Crystal, Space group, System, Method, Remark, Result, expt.
CsPbAlO4, "I-4, no. 82", -, DFT (PBE), -, formation energy -1.70 eV atom⁻¹, -
D019 WIr3, P63/mmc, -, DFT (PBE), -, atomic volume 14.7 Å^3/atom, volume 14.35 Å³/atom (diffraction)
Ti4MnSi3, I4/mcm, -, r2SCAN meta-GGA, -, magnetization M 0.00 μ_B/atom, -
FrRbI2, R-3m, -, r2SCAN+rVV10, -, formation energy -1.70 eV atom⁻¹, -
Ag2TeS3, "Cc, no. 9", -, HSE06 with spin-orbit coupling, -, energy gap E_g from the HSE06 hybrid functional with spin–orbit interaction 2.29 eV; HSE06 spin splitting at the valence band maximum 6 meV; HSE06 Rashba coefficient α_R at the VBM 0.07 eV Å; HSE06 VB-edge uniaxial spin fraction 54 %; HSE06-calculated overall uniaxial share of spin polarisation at the valence band edge 53 %; CBM spin splitting (HSE06) 45 meV, -
Co4Fe5Ge3O16, "C2, no. 5", -, r2SCAN meta-GGA, -, calculated bandgap energy 0.28 eV, -
U3NbSb5, "P63/mcm, no. 193", -, r2SCAN meta-GGA, the magnetic order is undecided, largest site-resolved magnetic moment 2.59 μ_B; μ_0M_s 0.17 T; abs(P(E_F)) 23 %; energy change from FM to the most stable non-FM ordering -4 meV per magnetic atom, -
ScMg2Si2, P4/mbm, -, DFT (PBE), -, atomic volume 19.7 Å^3/atom, -
Mg4Ni2SiO8, "I4/mmm, no. 139", -, r2SCAN+U, -, largest site-resolved magnetic moment 1.65 μ_B; μ_0M_s 0.00 T; energy change from FM to the most stable non-FM ordering -117 meV per magnetic atom, -
Sr2CuTaO6, "C2/m, no. 12", -, HSE06 hybrid DFT, -, formation energy -2.41 eV atom⁻¹, -
Fe3NiAs4, "P21/m, no. 11", -, r2SCAN meta-GGA, -, formation energy -0.13 eV atom⁻¹, -
Zr2Ir2BiSb, "P3m1, no. 156", -, r2SCAN+D4, -, formation energy -0.94 eV atom⁻¹, -
BiCdS2Cl, Pnma, -, r2SCAN+D3, -, atomic volume 23.6 Å^3/atom, "volume 23.76 Å³/atom (293 K, diffraction)"
Lu7Ag6F27, "P-6, no. 174", -, HSE06 hybrid DFT, -, formation energy -3.27 eV atom⁻¹, -
SbPO4, "I41, no. 80", -, r2SCAN+D4, -, calculated bandgap energy 3.72 eV, -
La2O(CN2)2, "C2/m, no. 12", -, r2SCAN meta-GGA, -, calculated bandgap energy 2.75 eV, -
TbNi2Al5, Immm, -, r2SCAN meta-GGA, -, incompressibility 110 GPa, -
LiB, "P63/mmc, no. 194", -, r2SCAN meta-GGA, -, mass density 1.36 g cm⁻³; energy of cohesion 4.10 eV atom⁻¹; density of states at the Fermi level 0.17 per eV per atom, -
Y2BiO3Br3, "P4/nmm, no. 129", -, HSE06 hybrid DFT, -, calculated bandgap energy 3.41 eV, -
CaScO2(NO2), "Cmm2, no. 35", -, HSE06 hybrid DFT, -, magnetization M 0.00 μ_B/atom, -
EuTa4C4N, "R3m, no. 160", -, r2SCAN meta-GGA, -, largest site-resolved magnetic moment 6.48 μ_B; μ_0M_s 0.66 T; abs(P(E_F)) 42 %; energy change from FM to the most stable non-FM ordering 13 meV per magnetic atom, -
Lu11Ag9F42, P4/m, -, HSE06 hybrid DFT, -, calculated bandgap energy 4.41 eV, -
ScReC2, "P63/mmc, no. 194", -, a learned potential, -, energy of the lowest competing structure from a structure search relative to this crystal (both relaxed with an MLIP only) 59 meV/atom, -
Cd3AsAt3, "Pmm2, no. 25", -, r2SCAN+rVV10, -, atomic volume 38.0 Å^3/atom, -
MnFeBr4, "P21212, no. 18", -, r2SCAN+U+rVV10, -, mass density 4.66 g cm⁻³; decomposition energy ΔE_d (compound minus competing phases) 45 meV/atom, -
CoCu2, "P-3m1, no. 164", "double counting: fixed, kelvin: 600", PBEsol+DMFT at 600 K with a fixed double counting, -, "smaller of the magnetic-ion shares of the valence and conduction band edge states in DMFT, taken as 0 when no gap exists or a wide band sets it 0.0 %", -
Li3B5O9, "C2, no. 5", -, r2SCAN meta-GGA, -, formation energy -2.51 eV atom⁻¹, -
KNa2AuO2, "Ibam, no. 72", -, r2SCAN meta-GGA, -, atomic volume 16.4 Å^3/atom, KNa2AuO2 (Pnnm): volume 18.71 Å³/atom (diffraction)
YNbN2I2, "C2/m, no. 12", -, r2SCAN+D4, -, formation energy -1.43 eV atom⁻¹, -
SrPa2O6, "Pnma, no. 62", -, r2SCAN meta-GGA, -, calculated bandgap energy 3.43 eV, -
InBr, "Fm-3m, no. 225", -, DFT (PBE), -, mass density 4.29 g cm⁻³; energy of cohesion 2.52 eV atom⁻¹, "InBr (orthorhombic, Cmcm): density 4.96 g/cm³"
Th(PO4)F, "P21/c, no. 14", -, r2SCAN meta-GGA, -, magnetization M 0.00 μ_B/atom, -